DFT results

Within r²SCAN, Bi1 Sc6 Se5 in C2/m, no. 12 is found to have a crystal density of 5.63 g/cm^3, a decomposition energy (negative if stable) of 54 meV atom⁻¹, an E_coh of 4.87 eV per atom and a density of states at the Fermi level of 0.54 per eV per atom. Co7 Mn1 in I4/mmm, no. 139 was studied in r²SCAN, where its maximum local magnetic moment equals 3.31 Bohr magnetons, its magnetization equals 2.16 T, its abs((N_↑ − N_↓)/(N_↑ + N_↓)) at EF equals 59 % and its energetic preference for ferromagnetism over the lowest-lying alternative ordering equals 138 meV per magnetic atom. In1 S3 Si1 in P-31m, no. 162 was studied in DD-r²SCANH with spin-orbit coupling, where its DD-r²SCANH direct–fundamental gap difference Eg,dir − Eg equals 0.66 eV. Within r²SCAN+rVV10, TlPdF6 in C2/c is found to have a volume of 13.8 Å3/atom. chalcopyrite ZnSnP2 in I-42d (temperature: 300) was studied in HSE, where its largest principal value of the lattice thermal conductivity tensor at 300 K (HSE06, phonon BTE) equals 38.90 W/(m·K), its direction-averaged LTC in the isotopically pure limit at 300 K (phonon BTE at the HSE06 level) equals 42.43 W/(m·K), its HSE06-BTE ratio of four-phonon to total scattering for heat-conducting modes at T = 300 K equals 12.9 %, its phonon mean free path at which the normalized cumulative κL reaches 0.5 (BTE with HSE06, T = 300 K) equals 432.8 nm, its a-axis lattice thermal conductivity at 300 K (BTE, HSE06) equals 37.06 W/(m·K) and its lattice contribution to the thermal conductivity along b at 300 K (Boltzmann transport, HSE06 hybrid functional) equals 37.06 W/(m·K). When it is measured, the thermal conductivity is 4.2 W/(m K) (polycrystal, 300 K, flash thermal diffusivity). the (10-14) Mg2 Mn1 O6 W1 surface in R3, no. 146 was studied in r²SCAN+U, where its surface formation energy equals 1.12 J/m2. Within r²SCAN+U, Mg3Mn2O7 in Cmc21 is found to have a calculated VBM–CBM gap of 1.43 eV. Within isotropic Eliashberg theory in r²SCAN, Ba1 Mg2 in P6_3/mmc, no. 194 is found to have a r2SCAN superconducting transition temperature from isotropic Eliashberg theory including any spin-orbit correction of 0.2 K.